First-principles data

Crystal, Symmetry, Case, experiment, Method, Remark, Result
ScGaAl6N8, C2/m, +0.75% (100) biaxial strain, -, GGA-PBEsol, -, a-axis lattice constant 9.187 Å; unit-cell parameter b 4.209 Å; unit cell dimension c 8.292 Å; density 4.511 g/cm³; mean nearest-neighbour (NN) spacing 2.012 Å; min. Ga–1NN distance 2.008 Å
fergusonite LaNbO4, C2/c, +1% (010) biaxial strain, unstrained LaNbO4 (C2/c): volume = 13.85 Å³/atom (diffraction), MACE-MPA-0 (machine-learned potential), -, V/N 15 Å³/atom
InGaP2, P3m1, [1-100]–[11-20] shear strain: +3.6%, "unstrained InGaP2 (alloy, F-43m): highest zone-centre phonon = 372 cm⁻¹ (infrared transmission)", PET-OMat-S (machine-learned potential), without LO-TO splitting, highest Γ-point phonon frequency 339 cm⁻¹
Mg3Zn2O5, I4/mmm, -, -, MACE-MPA-0 (machine-learned potential), -, V/N 10 Å³/atom